Q: What does mTASK give for GaIn<sub>2</sub>Cd<sub>3</sub>P<sub>3</sub>Se<sub>3</sub> in No. 8 (P = 2 GPa)?
A: The calculated minimum direct band gap is 2.028 eV.

Task: estimate the MN15 result for cubic mercuric telluride in No. 216.
Answer: calculated minimum direct band gap 0.907 eV
Experiment gives it a band gap of 0 eV (a semimetal, at an unstated temperature).

Task: estimate the DD-RSH-CAM result for TiBaP<sub>2</sub>S<sub>8</sub> in No. 147.
Answer: calculated minimum direct band gap 1.893 eV

Task: estimate the GW (G₀W₀@r²SCAN) result for ordered Al<sub>2</sub>Se<sub>1.5</sub>S<sub>1.5</sub> in No. 8 (uniaxial ε_[001] = +1%, ε<sub>⊥</sub> = 0).
Answer: calculated minimum direct band gap 2.845 eV

Task: estimate the AM05 result for VCoSi (vanadium cobalt silicide) in No. 216 ((001) biaxial strain, ε = +2.4%).
Answer: calculated minimum direct band gap 0.804 eV

Q: What does MS0 give for bismite (bismuth trioxide) ((001) biaxial strain, ε = +0.8%)?
A: The calculated minimum direct band gap is 2.722 eV.
In experiments on unstrained Bi2O3 (β, tetragonal, P-421c), the band gap is 2.58 eV.

Task: estimate the revM11 result for Ca<sub>2</sub>SiTe<sub>4</sub> in No. 121.
Answer: calculated minimum direct band gap 6.792 eV

Q: What does hybrid DFT (HSE06) give for La<sub>2</sub>HfZrO<sub>7</sub> (lanthanum hafnium zirconium oxide) in No. 8 (P = 5 GPa)?
A: The calculated minimum direct band gap is 4.569 eV.

Q: What does r²SCANh give for MgGa2O4 in Cmcm?
A: The calculated minimum direct band gap is 4.731 eV.

Task: estimate the mTASK result for ordered Sc<sub>0.25</sub>In<sub>0.25</sub>Al<sub>0.5</sub>N in No. 12 ((100) biaxial strain, ε = +1.6%).
Answer: calculated minimum direct band gap 3.150 eV

Q: What does PBE0 give for titanium orthosilicate in No. 216 ((001) plane strained biaxially by +3%, remaining dimensions unchanged)?
A: The calculated minimum direct band gap is 6.279 eV.

Task: estimate the hybrid DFT (HSE06) result for Tl<sub>2</sub>CdPbBr<sub>6</sub> (thallium cadmium lead bromide) in No. 146 (constrained to the Tl<sub>2</sub>SrPbBr<sub>6</sub> lattice).
Answer: calculated minimum direct band gap 3.392 eV

Q: What does r²SCAN+SOC give for KCs<sub>2</sub>At<sub>3</sub> in No. 164 (constrained to the Rb<sub>2</sub>KAt<sub>3</sub> lattice)?
A: The calculated minimum direct band gap is 2.924 eV.

Q: What does DD-PBE0 give for RbPN2 in Fd-3m?
A: The calculated minimum direct band gap is 4.983 eV.

Q: What does SCAN give for Li<sub>2</sub>GeSSe<sub>2</sub> in No. 36?
A: The calculated minimum direct band gap is 2.248 eV.

Task: estimate the DFT (PBEsol) result for Cd<sub>2</sub>Cs<sub>2</sub>SPo<sub>2</sub> in No. 12 (uniaxial ε_[001] = +3%, ε<sub>⊥</sub> = 0).
Answer: calculated minimum direct band gap 0.978 eV

Task: estimate the hybrid DFT (HSE06) result for stannite CCdTS (P = 1.5 GPa).
Answer: calculated minimum direct band gap 1.224 eV
Experiment gives Cu2CdSnS4 (stannite, I-42m) at ambient pressure a band gap of 1.29 eV (direct).

Q: What does hybrid DFT (HSE06) give for ordered GaP<sub>0.6</sub>As<sub>0.4</sub> in No. 119 (constrained to the In<sub>5</sub>P<sub>3</sub>As<sub>2</sub> lattice)?
A: The calculated minimum direct band gap is 0.207 eV.
Measurements on GaP0.6As0.4 (alloy, F-43m) find a smallest direct gap of 2.16 eV (polycrystal, 1e+17 carriers per cm³, 300 K, electroreflectance).

Task: estimate the hybrid DFT (HSE06) result for C<sub>3</sub>Ge<sub>2</sub>Si in No. 156.
Answer: calculated minimum direct band gap 4.213 eV

Task: estimate the DD-r²SCANH+SOC result for ordered ZnS<sub>0.4</sub>Se<sub>0.2</sub>Te<sub>0.4</sub> in No. 8 ((001) biaxial strain, ε = +2%).
Answer: calculated minimum direct band gap 2.205 eV

Q: What does hybrid DFT (HSE06) give for LiCd<sub>2</sub>InS<sub>4</sub> (lithium cadmium indium sulfide) in No. 121?
A: The calculated minimum direct band gap is 2.712 eV.

Q: What does evGW@r²SCAN give for ordered Al<sub>0.75</sub>Ga<sub>0.25</sub>O in No. 1 (+1.2% uniaxial deformation along [001])?
A: The calculated minimum direct band gap is 5.194 eV.

Q: What does rSCAN give for HgCd3Te4 in Amm2 (on the lattice of HgZn3Te4)?
A: The calculated minimum direct band gap is 1.014 eV.
Experiment gives Cd0.75Hg0.25Te (alloy, F-43m) an optical gap of 1.15 eV (film, electrodeposited as x = 0.72, annealed at 300 C with Hg loss, optical absorption).

Task: estimate the DFT (LDA) result for Al<sub>2</sub>PBi in No. 122 (+3% uniaxial deformation along [001]).
Answer: calculated minimum direct band gap 1.023 eV

Q: What does hybrid DFT (HSE06) give for zinc telluride in No. 216 ((001) biaxial strain, ε = -1.5%)?
A: The calculated minimum direct band gap is 2.277 eV.
In experiments on unstrained ZnTe (F-43m), the band gap is 2.39 eV (2 K).

Task: estimate the DFT (LDA) result for Y<sub>4</sub>N<sub>2</sub>O<sub>3</sub> in No. 12.
Answer: calculated minimum direct band gap 1.886 eV

Q: What does MVS give for BiSb<sub>3</sub>S<sub>6</sub> in No. 8 (P = 1.5 GPa)?
A: The calculated minimum direct band gap is 0.818 eV.

Q: What does GW (G₀W₀@r²SCAN) give for ordered Ge<sub>0.375</sub>Si<sub>0.625</sub> in No. 121?
A: The calculated minimum direct band gap is 1.169 eV.

Q: What does hybrid DFT (HSE06) give for Mg2SiGeP4 in I-4?
A: The calculated minimum direct band gap is 2.115 eV and the hole effective mass m<sub>h</sub>* harmonically averaged over directions is 0.347 mₑ.

Task: estimate the evGW0@r²SCAN result for ScZnRhO<sub>4</sub> (scandium zinc rhodium oxide) in No. 74 ((100) biaxial strain, ε = -0.75%).
Answer: calculated minimum direct band gap 2.535 eV

Task: estimate the hybrid DFT (HSE06) result for Heusler SnRu<sub>2</sub>Zr ((001) plane strained biaxially by +1%, remaining dimensions unchanged) (remark: doubtful).
Answer: calculated minimum direct band gap 0.457 eV

Task: estimate the r²SCAN+D3(BJ)-ATM+SOC result for rubidium cadmium trichloride in No. 194.
Answer: calculated minimum direct band gap 4.219 eV